First-principles data

Compound  Symmetry  Method  Remark  Result  experiment
Mg5VO6  C2/m  DFT-HSE06  -  E_f -2.74 eV/atom  -
monoclinic BaSbAs2  C2/m  optB86b-vdW  -  volumetric mass density 5.78 g/cm3; E_hull (compound itself excluded from the hull) -9 meV atom⁻¹; DOS at the Fermi level 0.11 per eV per atom  -
perovskite gadolinium orthogallate(120) surface  -  DFT-r2SCAN  -  surface energy σ 1.48 J/m2  -
hexagonal Fe6Ge2Si  P-62m  DFT-r2SCAN  -  net spin moment 1.46 Bohr magnetons per atom  -
Ba2CaP2  P21/c  r2SCAN+rVV10  -  E_f -1.31 eV/atom  -
monoclinic Y4In2O9  P21/c  DFT-r2SCAN  -  volumetric mass density 5.48 g/cm3; E_hull (compound itself excluded from the hull) 126 meV atom⁻¹; cohesive energy of the solid 6.19 eV/atom  -
hexagonal Co3ZnGa2  P6/mmm  DFT-r2SCAN  the magnetic order is undecided  net spin moment 0.00 Bohr magnetons per atom  -
B10F12  I41/a  r2SCAN+rVV10  -  shear modulus 12 GPa; Young's modulus of elasticity 29 GPa  -
rhombohedral LiSbTeO6  R3  DFT-r2SCAN  -  volumetric mass density 5.92 g/cm3; E_hull (compound itself excluded from the hull) 14 meV atom⁻¹; cohesive energy of the solid 4.04 eV/atom  -
tetragonal Nb5S4  I4/m  DFT-r2SCAN  -  volume 17.3 Å³/atom  -
hexagonal Hf2GaN(10-10) surface  P63/mmc  DFT-r2SCAN  -  work function φ 3.69 eV  -
tetragonal Hf2Pt3Cu(112) surface  P4mm  DFT-r2SCAN  -  surface energy σ 1.94 J/m2  -
orthorhombic ErAsTe  Pnma  vdW-DF-cx  -  volume 23.9 Å³/atom  volume 24.27 Å³/atom (153 K, diffraction)
hexagonal Sc3Al  P63/mmc  derived from the RPA on the volume (on r2SCAN's orbitals)  -  density calculated in the random-phase approximation 3.07 g/cm3  -
monoclinic CsNaZn3O4(001) surface  Cm  DFT-r2SCAN  may be polar  surface energy σ 0.98 J/m2  -
BaAl4S7  Pmn21  DFT-HSE06  -  volume 23.1 Å³/atom  volume 22.61 Å³/atom (293 K, diffraction)